Computed values

| Crystal | Symmetry | System | Theory | Remark | Result | observed |
|---|---|---|---|---|---|---|
| Mn$_{2}$BiBr | P3m1, No. 156 | - | RPBE | - | largest atomic spin magnetic moment 4.282 μ_B | - |
| NaMnO$_{2}$ | P$\bar{1}$, No. 2 | - | r²SCAN+rVV10 | - | largest atomic spin magnetic moment 3.630 μ_B | ordered moment 2.92 μB (for Mn, neutron powder diffraction) |
| CaMg$_{2}$Ni$_{9}$ | R$\bar{3}$m, No. 166 | - | PBE | - | largest atomic spin magnetic moment 0.330 μ_B | - |
| Eu4SrBr10 | R-3m | - | PBE+U | - | largest atomic spin magnetic moment 6.740 μ_B | - |
| FeSbO4 | F222 | +1.6% biaxial strain in the (100) plane | PBE+U | - | largest atomic spin magnetic moment 4.225 μ_B | - |
| monoclinic InVP2Cl2 | Pm, #6 | (100) plane strained biaxially by -1% | LDA | - | largest atomic spin magnetic moment 2.083 μ_B | - |
| orthorhombic TiNiSi | - | - | PBE | - | largest atomic spin magnetic moment 0.000 μ_B | - |
| Ni$_{3}$Au$_{5}$ | P4mm, No. 99 | - | PBE | - | largest atomic spin magnetic moment 0.486 μ_B | - |
| Cs2Co4Zn2O7 | P42/mnm | - | r²SCAN | - | largest atomic spin magnetic moment 2.580 μ_B | - |
| Ir11Ni2Zn4C6 | Pmmm | - | PBE | - | largest atomic spin magnetic moment 0.620 μ_B | - |
| Fe5Co4Ni | R-3m | - | rSCAN | - | largest atomic spin magnetic moment 2.980 μ_B | - |
| NaFeVF$_{6}$ | P321, No. 150 | - | r²SCAN | - | largest atomic spin magnetic moment 3.770 μ_B | - |
| KNaNiF$_{4}$ | Fmm2, No. 42 | +1% isotropic strain within the (110) plane | r²SCAN | - | largest atomic spin magnetic moment 1.704 μ_B; strain energy 0.501 meV/atom; avg. in-plane stress (+ = tension) 0.906 GPa | - |
| MgCuMn$_{4}$O$_{8}$ | F$\bar{4}$3m, No. 216 | - | PBEsol | - | largest atomic spin magnetic moment 2.156 μ_B | - |
| LiCr$_{3}$Fe$_{2}$O$_{8}$ | R3m, No. 160 | - | r²SCAN | - | largest atomic spin magnetic moment 4.100 μ_B | - |
| CdCl2-type NiCl2 | R-3m | - | PBE | - | largest atomic spin magnetic moment 1.476 μ_B | ordered moment 2.11 μB (for Ni) |
| Cu2MnBr6 | - | sheet, on the lattice of Cu2ReBr6 | PBE | doubtful | largest atomic spin magnetic moment 3.371 μ_B | - |
| NdOBr | P4/nmm, No. 129 | - | LAK | not the ground state | largest atomic spin magnetic moment 2.790 μ_B | - |
| GdCuSn | P6$_{3}$mc, No. 186 | - | PBEsol | - | largest atomic spin magnetic moment 7.169 μ_B | ordered moment 6 μB (polycrystal, for Gd, 4 K, neutron powder diffraction) |
| Cr$_{3}$Os$_{5}$B$_{2}$ | P4/mbm, No. 127 | - | PBE | - | largest atomic spin magnetic moment 2.070 μ_B | - |
| V$_{2}$PBr | Amm2, No. 38 | - | HSE06 | - | largest atomic spin magnetic moment 2.146 μ_B | - |
| CaRuO3 | Imma | - | HSEsol | - | largest atomic spin magnetic moment 1.157 μ_B | - |
| rhombohedral BiFeO3 | R3c | -1% uniaxial strain along [1-100] | PBEsol | - | largest atomic spin magnetic moment 3.606 μ_B; strain energy 0.443 meV/atom; σ (uniaxial, tension positive) -1.097 GPa | BiFeO3 (R3c): ordered moment 3.9 μB (for Fe, give or take 0.2, including the spin that spreads onto neighbouring oxygen, at 5 K, by inelastic neutron scattering, on a single crystal) |
| La2Cr7Ni | I41md | - | PBE | - | largest atomic spin magnetic moment 0.010 μ_B | - |
| CaMnTe2 | C2/m | -2.25% uniaxial strain along [010], other dimensions held | revPBE | - | largest atomic spin magnetic moment 4.522 μ_B | - |
| CdCr$_{2}$S$_{4}$ thiospinel | - | - | HSE06 | - | largest atomic spin magnetic moment 3.077 μ_B | ordered moment 3 μB (normal cubic spinel, single crystal, for Cr, 2 K, SQUID magnetometry) |
| MnO$_{2}$ | P4$_{2}$nm, No. 102 | +1.5% isotropic strain within the (001) plane | PBE | - | largest atomic spin magnetic moment 2.246 μ_B; strain energy 4.692 meV/atom; avg. in-plane stress (+ = tension) 5.249 GPa | unstrained MnO2 (P42/mnm): ordered moment 2.34 μB (for Mn) |
| L10 MnPd | P4/mmm, No. 123 | +5.4% shear, axes [100] and [001] | PBEsol | - | largest atomic spin magnetic moment 3.792 μ_B | unstrained MnPd (CuAuI type, P4/mmm): ordered moment 4.4 μB (for Mn, 298 K, neutron diffraction) |
| Hf$_{2}$TiVO$_{8}$ | Cm, No. 8 | uniaxially strained by -0.75% along [001] | r²SCAN | - | largest atomic spin magnetic moment 1.012 μ_B; strain energy 0.497 meV/atom; σ (uniaxial, tension positive) -1.438 GPa | - |
| RuCr$_{2}$O$_{6}$ | P4$_{2}$/mnm, No. 136 | - | r²SCAN | - | largest atomic spin magnetic moment 2.520 μ_B | - |
| Ni2Ge | P63/mmc | on the lattice of Pt2Ge | PBE | - | largest atomic spin magnetic moment 0.000 μ_B | - |
| BaFeO$_{3}$ | Pm$\bar{3}$m, No. 221 | ferromagnetic order | HSE06 | - | largest atomic spin magnetic moment 3.548 μ_B | - |